PBE predicts that GaAlSb2(010) (Cm, No. 8) (t_film = 8.8 Å) has an electron affinity χ of 3.95 eV.
r2SCAN predicts that Mg2ZnCd3O6 (Cm, No. 8) has a maximum zone-centre vibrational frequency of the computational cell of 588.1 cm⁻¹ and an enthalpy of mixing ΔH_mix from the P3m1 end members MgZn2O3 and MgCd2O3 of 8.830 meV atom⁻¹.
PBEsol gives ferroelectric LiTaO3(11-20) (t_film = 5.1 Å) an IP of 6.35 eV.
LDA predicts that Al5InN6 (C2/m, No. 12) has a computed electronic band gap of 3.24 eV.
PBEsol predicts that a tungsten substitutional on vanadium in half-Heusler VCoSb (1/8 substitution) has a cell length a of 5.767 angstrom, a mean dopant–neighbour distance over the 4 closest atoms of 2.425 angstrom and a ΔV/V (per-atom volumes) of 1.053 %.
PBEsol gives rocksalt MgO a cell length a of 4.216 angstrom, a D_calc of 3.571 g/cm3, a mean nearest-neighbour distance of 2.108 angstrom and a minimum distance between any two atoms of 2.108 angstrom. As measured, it has a = 4.213 Å (bulk) and a density of 3.58 g/cm³ (Irtran 5).
optB88-vdW gives In5P4Sb(100) (I-4m2, No. 119) (t_film = 8.5 Å) an IP of 4.82 eV.
MACE-MPA-0 (machine-learned potential) predicts that InGaAl2O6 (Cm, No. 8) (remark: doubtful: the cell and its end members may not have kept one structure) has an enthalpy of mixing ΔH_mix from the Cm end members GaAlO3 and InAlO3 of -27.03 meV atom⁻¹.
PET-OMat-S (machine-learned potential) predicts that W2MoSi6(110) (I4/mmm, No. 139) (t_film = 9.1 Å) has a surface energy of 2.03 J m-2.
PBEsol gives the (010) surface of Ti2SiGe (P21/m) (7.3 Å film) a surface energy of 1.92 J m-2.
PBEsol gives the (100) surface of ZrSiTe (P4/nmm) (9.2 Å film) a mean nearest-neighbour distance of 2.719 angstrom, a film thickness (nucleus to nucleus) of 7.841 angstrom and a minimum distance between any two atoms of 2.512 angstrom.
PBE predicts that BiPd (P63/mmc, No. 194) has a near-Fermi-level density of states (DOS, window half-width ≈ 0.4 eV) of 0.465 states/eV per atom.
PBEsol predicts that ScAlN2(110) (P4/mmm, No. 123) (t_film = 8.6 Å) has an IP of 3.66 eV.
PBE gives ZnSnO3 (C2/m, No. 12) an average volume per atom of 12.8 Å3/atom.
PBE0@PBE gives the (11-20) surface of GeSi5 (P3m1) (7.8 Å film, hydrogen-capped) an IP of 5.44 eV.
RPBE+D3(BJ) gives a sheet of tetradymite-type Bi2SeTe2 (R-3m) (2 layers) an electron affinity χ of 4.51 eV.
SevenNet-l3i5 (machine-learned potential) gives zincblende GaAs(110) (t_film = 4.1 Å) a surface energy of 0.46 J m-2. In the lab, it shows a surface energy of 0.86 J/m² (zinc-blende, (110) face).
LDA gives rocksalt HfC(001) (t_film = 4.6 Å) a surface energy of 2.24 J m-2. Experimentally, HfC (phase not stated) has a mean surface energy of 1.825 J/m² (1773 K, multiphase equilibrium).
PBE gives SnPtSe4(110) (Imma, No. 74) (t_film = 8.2 Å) an IP of 5.47 eV.
r2SCAN+rVV10 gives a two-dimensional (2D) nanosheet of WSeTe (P63mc, No. 186) (1-layer-thick film) (remark: doubtful) an electron affinity χ of 3.36 eV.
RPBE predicts that Ti2MnFe9N3 (P-3m1, No. 164) has a near-Fermi-level density of states (DOS, window half-width ≈ 0.4 eV) of 0.908 states/eV per atom, a spin polarization near the Fermi level of 24.72 % and a highest spin magnetic moment among all atomic sites of 3.535 μ_B.
r2SCAN+rVV10 gives PdSb2 (Pa-3, No. 205) a near-Fermi-level density of states (DOS, window half-width ≈ 0.4 eV) of 0.291 states/eV per atom.
SCAN gives a neutral missing tantalum atom in HfTaC2 (R-3m, No. 166) (32-atom simulation cell, with respect to the elemental phases) (remark: doubtful: it includes the strain energy of another functional's geometry) an E_form of 5.50 eV.
PBEsol gives roquesite (CuInS2) (remark: doubtful: the gap is so narrow that the bands may be crossed or inverted) a computed electronic band gap of 0.02 eV. Measurements on it find a band gap of 1.53 eV (chalcopyrite, 300 K).
PBE predicts that a lanthanum substitutional on strontium in BaSrNb2O6 (Fm-3m, No. 225) (1/4 substitution) (remark: doubtful) has a near-Fermi-level density of states (DOS, window half-width ≈ 0.4 eV) of 0.313 states/eV per atom.
PBE gives TaTiV2Si8 (C222) a formation enthalpy of -0.46 eV/atom.
HSE06@PBE gives Li2TaNbO6(11-20) (R-3, No. 148) (t_film = 10.3 Å) an IP of 8.18 eV.
PBE predicts that bcc In(001) (t_film = 13.3 Å) has a surface energy of 0.40 J m-2. Experimentally, In (phase not stated) has a mean surface energy of 0.674 J/m² (high temperature, printed temperature unit doubtful).
LDA predicts that AlBAs2(11-20) (R3m, No. 160) (t_film = 16.7 Å) has a computed electronic band gap of 0.22 eV.
MACE-MPA-0 (machine-learned potential) gives BaPbRuSnO6 (I-4, No. 82) (remark: doubtful: the cell and its end members may not have kept one structure) an enthalpy of mixing ΔH_mix from the I4/m end members Pb2RuSnO6 and Ba2RuSnO6 of 6.441 meV atom⁻¹.
PBE predicts that SiO2(010) (Pna21, No. 33) (t_film = 7.1 Å) has a computed direct gap Eg,dir of 3.671 eV. Experiment gives bulk SiO2 (P42/mnm) an optical gap of 8.75 eV (single crystal, 290 K, optical absorption threshold).
PET-OMAD-S+D3(BJ) (machine-learned potential) predicts that a sheet of beta-InSe (P63/mmc) (1 layer) has a formation enthalpy of -0.32 eV/atom.